In2 N5 Sc3 (space group C2/m, #12), (100) facet, t_film = 18.6 Å | PBEsol | ionization potential 3.81 eV
In4 S1 Se1 Te2 (space group Cm, #8), 2D form, 2-layer | PBEsol+D3 (remark: doubtful) | ionization potential 4.89 eV
rutile magnesium fluoride (space group P4_2/mnm, #136), (001) facet, t_film = 6.0 Å | r2SCAN | ionization potential 8.69 eV
θ-aluminum oxide (space group C2/m, #12), (001) facet, t_film = 5.5 Å | PBEsol | ionization potential 6.62 eV
BN (space group P-6m2), sheet, 5 layers | rev-vdW-DF2 | ionization potential 5.95 eV
Y2O3 (yttria) (space group Pbcn, #60), (010) facet, t_film = 5.8 Å | rSCAN | ionization potential 5.68 eV
As1 Cd1 Cl1 Mg1 (space group P3m1, #156), (11-20) facet, t_film = 8.8 Å | PBEsol (remark: doubtful: the cells may differ in a second way, such as a distortion that only some of them made, so their differences needn't come from the stated change) | ionization potential 5.43 eV
As1 In5 N4 (space group Imm2, #44), (100) facet, t_film = 7.3 Å | PBE | ionization potential 4.99 eV
MgO (space group Fm-3m), (001) surface, 16.8 Å film | r2SCAN | ionization potential 5.47 eV [experiment: MgO (Fm-3m): ionisation energy 6.7 eV (MIES)]
LiNbO2 (space group P63/mmc), (11-20) surface, 7.3 Å film | PBEsol | ionization potential 3.13 eV
zinc-blende InP (space group F-43m), (110) surface, 22.9 Å film | PBEsol | ionization potential 5.17 eV [experiment: ionisation energy 5.69 eV ((110) face, photoelectric threshold)]
monoclinic gallium(III) oxide, (100) facet, t_film = 17.9 Å | HSE06@PBE | ionization potential 8.39 eV
Mg2 Sb2 Yb1 (space group P-3m1, #164), (0001) facet, t_film = 7.4 Å | PBEsol (remark: 4f levels left out) | ionization potential 3.95 eV
Sr2HfSiO6 (space group Fm-3m), (110) surface, 10.9 Å film | PBEsol | ionization potential 5.16 eV
Bi2 Nb1 O8 V1 (space group I-4m2, #119), (100) facet, t_film = 11.1 Å | LDA+U | ionization potential 7.56 eV
orthorhombic thallium(I) fluoride (space group Pbcm, #57), 2D form, 1 layer thick | HSE06@PBE | ionization potential 6.62 eV
Al3 As3 Ga2 Sb2 (space group R3m, #160), (11-20) facet, t_film = 8.3 Å | revPBE+D3(BJ) | ionization potential 4.88 eV
CdZn3O4 (space group Cm), (010) surface, 8.3 Å film | PBE | ionization potential 5.84 eV
rutile (titanium dioxide), (110) facet, t_film = 6.6 Å | RPBE | ionization potential 7.13 eV [experiment: ionisation energy 7.67 eV (single crystal, (110) face, UPS work function plus XPS valence-band edge)]
ullmannite-type PdSbS, (001) facet, t_film = 12.5 Å | PBE | ionization potential 4.81 eV
Mg2CdZnO4 (space group R3m), (11-20) surface, 6.2 Å film | PBE | ionization potential 5.23 eV
Ba1 F8 Pb1 Sn2 (space group C2/m, #12), 2D form, 2-layer | LDA | ionization potential 6.17 eV
MgSiO3 (magnesium metasilicate) (space group C2/m, #12), (100) facet, t_film = 20.7 Å | PBEsol | ionization potential 6.54 eV
In2NP (space group R3m), (11-20) surface, 7.6 Å film | PBEsol | ionization potential 5.17 eV
Bi1 Sb1 Se3, 2D form | rSCAN (remark: doubtful) | ionization potential 6.03 eV
Cd1 Mg1 S4 Zn2 (space group Cm, #8), (010) facet, t_film = 9.8 Å | HSE06 | ionization potential 6.85 eV
NaCl (sodium chloride), (110) facet, t_film = 11.9 Å | r2SCAN+D3(BJ) | ionization potential 6.58 eV [experiment: NaCl (Fm-3m): ionisation energy 8.54 eV (photoelectric threshold)]
wurtzite cadmium telluride, (11-20) facet, t_film = 9.2 Å | HSE06 | ionization potential 5.89 eV [experiment: CdTe (phase not stated): ionisation energy 5.78 eV (p-type, quoted as hole affinity)]
Cs2 Se3 (space group Cmc2_1, #36), (100) facet, t_film = 16.2 Å | r2SCAN+rVV10 | ionization potential 4.59 eV
NaCuO2 (sodium cuprate(III)) (space group C2/m, #12), (100) facet, t_film = 5.7 Å | PBE+U | ionization potential 5.88 eV
6H-CdI2 (space group P3m1), sheet, 3 layers | PBEsol+D3 | ionization potential 6.24 eV
In2GaSb3 (space group I-4m2), (100) surface, 4.6 Å film | HSE06 | ionization potential 5.19 eV